Computed values

r2SCAN+D3(BJ)-ATM run on ZnIn6SiN8 (P-42m) finished: atomic volume = 14.1 Å^3/atom
DFT-PBEsol run on Sn₂PbZnP₃Sb (P1), ε_biax = +1% in the (100) plane finished: atomic volume = 26.8 Å^3/atom
BEEF-vdW run on Ta₃TiSi₂ (Fmm2) finished: atomic volume = 16.0 Å^3/atom
DFT-r2SCAN run on cubic antiperovskite Mg₃NAs finished: atomic volume = 14.8 Å^3/atom
DFT-PBEsol run on MgScTiCSn (Pmmm), uniaxially strained by +0.75% along [010] finished: atomic volume = 16.6 Å^3/atom
DFT-PBEsol run on Tl₂LaAcSe₂S₂ (P2/m) finished: atomic volume = 30.5 Å^3/atom
DFT-r2SCAN run on AgBO2 (C2/m) finished: atomic volume = 12.3 Å^3/atom
DFT-PBEsol run on GaNiSrBa (R3m), at a pressure of 2 GPa finished: atomic volume = 29.7 Å^3/atom
HSE06+D3(BJ) run on Pb₂MgI₆ (C2/m), uniaxially strained by -1.5% along [010] finished: atomic volume = 37.8 Å^3/atom
DFT (LDA) run on AlB2 (P6/mmm) finished: atomic volume = 8.3 Å^3/atom
DFT-HSE06 run on VAg₃S₃Se (R3m) finished: atomic volume = 28.4 Å^3/atom
DFT-PBEsol run on ZrScY (I4mm) finished: atomic volume = 25.2 Å^3/atom
SevenNet-l3i5 (machine-learned potential) run on Gd2S3-type scandium oxide finished: atomic volume = 10.7 Å^3/atom [measured: Sc2O3 (Ia-3): volume = 11.92 Å³/atom (diffraction)]
DFT-PBEsol run on MgHgTe2 (Cm) finished: atomic volume = 33.9 Å^3/atom
DFT-PBEsol run on Rh₄Ti (I4/mmm) finished: atomic volume = 13.8 Å^3/atom
DFT-PBEsol run on ZnAl6SiN8 (P-42m) finished: atomic volume = 10.4 Å^3/atom
rSCAN run on GaCoMn₂ (F4̄3m), ε_biax = +1.2% in the (001) plane finished: atomic volume = 12.8 Å^3/atom
PET-OMAD-S+D3(BJ) (machine-learned potential) run on In3GaSe2S2 (Cm), at 3 GPa finished: atomic volume = 20.7 Å^3/atom
mBEEF run on Cs2Na2HgAs2 (R-3m) finished: atomic volume = 38.7 Å^3/atom
PET-OMat-S (machine-learned potential) run on ordered Cs₀.₅K₀.₅HS (Pm), ε_biax = -1% in the (100) plane finished: atomic volume = 28.7 Å^3/atom
DFT-r2SCAN run on Al₂PtRh (Cmmm) finished: atomic volume = 13.8 Å^3/atom
optB88-vdW run on gamma-CuTi, ε_biax = +2.4% in the (100) plane finished: atomic volume = 14.6 Å^3/atom [measured: unstrained CuTi (P4/nmm): volume = 14.22 Å³/atom (diffraction)]
r2SCAN+SOC run on Ga₂AgZr (P4/mmm), at a pressure of 3 GPa finished: atomic volume = 17.1 Å^3/atom
DFT-PBEsol run on Si2N2O (Cmc21) finished: atomic volume = 12.0 Å^3/atom [measured: volume = 11.76 Å³/atom (diffraction)]
r2SCAN+rVV10 run on AlAgPdHf (F4̄3m) finished: atomic volume = 16.7 Å^3/atom
DFT-PBEsol run on In₃SbP₂As₂ (Amm2) finished: atomic volume = 27.9 Å^3/atom
DFT-HSE06 run on RhFeZr₂ (P4/mmm) (remark: doubtful) finished: atomic volume = 17.5 Å^3/atom
MS-PBEl run on zinc-blende BeS (F-43m), +1.5% biaxial strain in the (001) plane finished: atomic volume = 14.9 Å^3/atom
DFT-r2SCAN run on cuprous aluminum tetrachloride (C2) finished: atomic volume = 24.9 Å^3/atom [measured: CuAlCl4 (Pna21): volume = 25.06 Å³/atom (293 K, diffraction)]
DFT-r2SCAN run on Mg2ScIn (P4/mmm) finished: atomic volume = 22.0 Å^3/atom
DFT-PBEsol run on h-magnesium oxide (P6₃/mmc), at a pressure of 8 GPa finished: atomic volume = 10.5 Å^3/atom [measured: MgO (Fm-3m) at ambient pressure: volume = 9.34 Å³/atom (300 K, diffraction)]
DFT-r2SCAN run on ScZrN2 (P4/mmm), -1.5% uniaxial strain along [110] finished: atomic volume = 11.6 Å^3/atom